{"formula": "HfZrNi2Si2Ge2", "sg": "Pm", "case": "2 + 2 superlattice", "xc": "MACE-MPA-0 (machine-learned potential)", "polycrystalline shear modulus in the Voigt-Reuss-Hill approximation [GPa]": 77.62, "VRH Young's modulus [GPa]": 192.3, "ν (Hill average)": 0.239, "polycrystalline P-wave velocity [km/s]": 5.385, "S-wave velocity of the polycrystalline material [km/s]": 3.155, "Debye temperature from elastic wave velocities [K]": 416.2}
{"formula": "Sc2AsBi", "sg": "R-3m", "xc": "PET-OMat-S (machine-learned potential)", "polycrystalline shear modulus in the Voigt-Reuss-Hill approximation [GPa]": 32.98, "VRH Young's modulus [GPa]": 85.26, "c11 [GPa]": 104.4, "c12 [GPa]": 37.35, "c13 [GPa]": 58.61, "c33 [GPa]": 102.2}
{"formula": "wurtzite GeC", "sg": "P63mc", "xc": "MACE-MPA-0 (machine-learned potential)", "polycrystalline shear modulus in the Voigt-Reuss-Hill approximation [GPa]": 109.0, "VRH Young's modulus [GPa]": 271.3, "c11 [GPa]": 346.2, "c12 [GPa]": 120.0, "c13 [GPa]": 68.80, "c33 [GPa]": 385.0}
{"formula": "Hg2SeS", "sg": "P-4m2, #115", "case": "2/2 SL", "xc": "r2SCAN", "polycrystalline shear modulus in the Voigt-Reuss-Hill approximation [GPa]": 13.84, "VRH Young's modulus [GPa]": 38.24, "ν (Hill average)": 0.382, "polycrystalline P-wave velocity [km/s]": 3.079, "S-wave velocity of the polycrystalline material [km/s]": 1.347, "Debye temperature from elastic wave velocities [K]": 149.3}
{"formula": "BiNi2Sb", "sg": "Amm2, #38", "xc": "PET-OMat-S (machine-learned potential)", "polycrystalline shear modulus in the Voigt-Reuss-Hill approximation [GPa]": 29.54, "VRH Young's modulus [GPa]": 80.14, "maximum phonon frequency at Γ (simulation cell) [cm-1]": 198.1, "ν (Hill average)": 0.356, "polycrystalline P-wave velocity [km/s]": 3.582, "S-wave velocity of the polycrystalline material [km/s]": 1.693}
{"formula": "RbBrF", "sg": "I4/mmm, #139", "xc": "PET-MAD-S 1.6+D3(BJ) (machine-learned potential)", "polycrystalline shear modulus in the Voigt-Reuss-Hill approximation [GPa]": 10.03, "VRH Young's modulus [GPa]": 26.47, "c11 [GPa]": 36.87, "c12 [GPa]": 16.51, "c13 [GPa]": 11.98, "c33 [GPa]": 72.08}
{"formula": "B1 PbS", "xc": "r2SCAN", "polycrystalline shear modulus in the Voigt-Reuss-Hill approximation [GPa]": 32.25, "VRH Young's modulus [GPa]": 81.61, "c11 [GPa]": 138.5, "c12 [GPa]": 17.65, "c44 [GPa]": 20.60, "ν (Hill average)": 0.265, "experimental value": "shear modulus 32.6 GPa (galena), Young's modulus 70.2 GPa (300 K, from measured sound speeds, ultrasonic pulse-echo), C11 127 GPa (rock salt, 300 K), C12 29.8 GPa (300 K), C44 23 GPa (300 K), Poisson's ratio 0.28 (rock salt, ultrasonic sound velocity)"}
{"formula": "MgCaPN3", "sg": "Cm, #8", "case": "1/1 SL", "xc": "SevenNet-0 (machine-learned potential)", "polycrystalline shear modulus in the Voigt-Reuss-Hill approximation [GPa]": 53.90, "VRH Young's modulus [GPa]": 142.1, "maximum phonon frequency at Γ (simulation cell) [cm-1]": 968.7, "ν (Hill average)": 0.318, "polycrystalline P-wave velocity [km/s]": 8.200, "S-wave velocity of the polycrystalline material [km/s]": 4.239}
{"formula": "MgSrPH", "sg": "P-6m2, #187", "xc": "PET-OMat-S (machine-learned potential)", "polycrystalline shear modulus in the Voigt-Reuss-Hill approximation [GPa]": 30.81, "VRH Young's modulus [GPa]": 76.52, "maximum phonon frequency at Γ (simulation cell) [cm-1]": 841.9, "ν (Hill average)": 0.242, "polycrystalline P-wave velocity [km/s]": 5.318, "S-wave velocity of the polycrystalline material [km/s]": 3.103}
{"formula": "Nb2InScO8", "sg": "P2_1, #4", "case": "2/2 SL", "xc": "SevenNet-0 (machine-learned potential)", "polycrystalline shear modulus in the Voigt-Reuss-Hill approximation [GPa]": 52.97, "VRH Young's modulus [GPa]": 142.1, "ν (Hill average)": 0.341, "polycrystalline P-wave velocity [km/s]": 6.437, "S-wave velocity of the polycrystalline material [km/s]": 3.161, "Debye temperature from elastic wave velocities [K]": 457.1}
{"formula": "ZnFrAs", "sg": "P-6m2, #187", "xc": "vdW-DF-cx", "polycrystalline shear modulus in the Voigt-Reuss-Hill approximation [GPa]": 20.99, "VRH Young's modulus [GPa]": 51.90, "c11 [GPa]": 79.76, "c12 [GPa]": 26.78, "c13 [GPa]": 9.36, "c33 [GPa]": 54.80}
{"formula": "Y2Ir2Zn", "sg": "Immm", "xc": "SevenNet-0 (machine-learned potential)", "polycrystalline shear modulus in the Voigt-Reuss-Hill approximation [GPa]": 28.14, "VRH Young's modulus [GPa]": 78.43, "maximum phonon frequency at Γ (simulation cell) [cm-1]": 182.3, "ν (Hill average)": 0.393, "polycrystalline P-wave velocity [km/s]": 3.963, "S-wave velocity of the polycrystalline material [km/s]": 1.661}
{"formula": "Zr2Hf2C2SeS", "sg": "P-6m2, #187", "case": "1/1 SL", "xc": "PET-OMAD-S (machine-learned potential)", "polycrystalline shear modulus in the Voigt-Reuss-Hill approximation [GPa]": 109.4, "VRH Young's modulus [GPa]": 267.6, "c11 [GPa]": 276.7, "c12 [GPa]": 88.03, "c13 [GPa]": 102.5, "c33 [GPa]": 311.2}
{"formula": "Ca2HfTiSb4", "sg": "P21/m", "case": "2 + 2 superlattice", "xc": "PET-OMat-S (machine-learned potential)", "polycrystalline shear modulus in the Voigt-Reuss-Hill approximation [GPa]": 25.35, "VRH Young's modulus [GPa]": 65.84, "ν (Hill average)": 0.299, "polycrystalline P-wave velocity [km/s]": 3.830, "S-wave velocity of the polycrystalline material [km/s]": 2.052, "Debye temperature from elastic wave velocities [K]": 226.4}
{"formula": "GaAlNi2Pd2Pt2", "sg": "Pmmm, #47", "case": "1/1 SL", "xc": "PET-OMat-S (machine-learned potential)", "polycrystalline shear modulus in the Voigt-Reuss-Hill approximation [GPa]": 67.34, "VRH Young's modulus [GPa]": 179.9, "ν (Hill average)": 0.336, "polycrystalline P-wave velocity [km/s]": 4.718, "S-wave velocity of the polycrystalline material [km/s]": 2.345, "Debye temperature from elastic wave velocities [K]": 326.2}
{"formula": "MoAs", "sg": "I4_1md, #109", "xc": "PET-MAD-S 1.6 (machine-learned potential)", "polycrystalline shear modulus in the Voigt-Reuss-Hill approximation [GPa]": 92.17, "VRH Young's modulus [GPa]": 233.7, "c11 [GPa]": 291.1, "c12 [GPa]": 131.1, "c13 [GPa]": 112.8, "c33 [GPa]": 229.9}